When ZnPd3 [Pm-3m, No. 221] is calculated with HSE06 hybrid DFT (remark: without LO-TO splitting), the highest-frequency Γ mode without LO–TO splitting is 218 cm-1. We ran r2SCAN meta-GGA on Al3InAsSb3 [R3m, No. 160] (remark: without LO-TO splitting) and found that its highest-frequency Γ mode without LO–TO splitting is 352 cm-1. We ran HSE06 hybrid DFT on ordered Hf0.25Ti0.75Zn [I4/mmm, No. 139] (remark: without LO-TO splitting) and found that its highest-frequency Γ mode without LO–TO splitting is 286 cm-1. When Al2Ga3P2Sb3 [R3m, No. 160] (+4.5% shear strain between [11-20] and [1-100]) is calculated with PET-OMat-S (machine-learned potential) (remark: without LO-TO splitting), the highest-frequency Γ mode without LO–TO splitting is 405 cm-1. In the lab, GaAs (P63mc) shows a highest zone-centre phonon of 267 cm⁻¹ (nanostructure, Raman scattering at room temperature). When WZ gallium monoarsenide is calculated with HISS (remark: without LO-TO splitting), the highest-frequency Γ mode without LO–TO splitting is 279 cm-1. We ran DFT (PBEsol) on ordered Cd0.6Mg0.4Se [R3m, No. 160] (remark: without LO-TO splitting) and found that its highest-frequency Γ mode without LO–TO splitting is 303 cm-1. When CaSiTeO6 [P312, No. 149] is calculated with optPBE-vdW (remark: without LO-TO splitting), the highest-frequency Γ mode without LO–TO splitting is 709 cm-1. When Tl2SiSe3 [P-1, No. 2] is calculated with SevenNet-0 (machine-learned potential) (remark: without LO-TO splitting), the highest-frequency Γ mode without LO–TO splitting is 396 cm-1. When Sc6SbAs3Se2 [C2, No. 5] is calculated with PET-OMAD-S (machine-learned potential) (remark: without LO-TO splitting), the highest-frequency Γ mode without LO–TO splitting is 273 cm-1. When TeSe3O12 [P2, No. 3] (+4.5% shear strain between [001] and [010]) is calculated with r2SCAN meta-GGA (remark: without LO-TO splitting), the highest-frequency Γ mode without LO–TO splitting is 781 cm-1. We ran r2SCAN meta-GGA on Ga4HgP4Te [R3m, No. 160] (on the lattice of HgGa4P4Se) (remark: without LO-TO splitting) and found that its highest-frequency Γ mode without LO–TO splitting is 389 cm-1. When Cd3Zn2SeSTe3 [Cm] is calculated with PET-MAD-S 1.6 (machine-learned potential) (remark: without LO-TO splitting), the highest-frequency Γ mode without LO–TO splitting is 277 cm-1.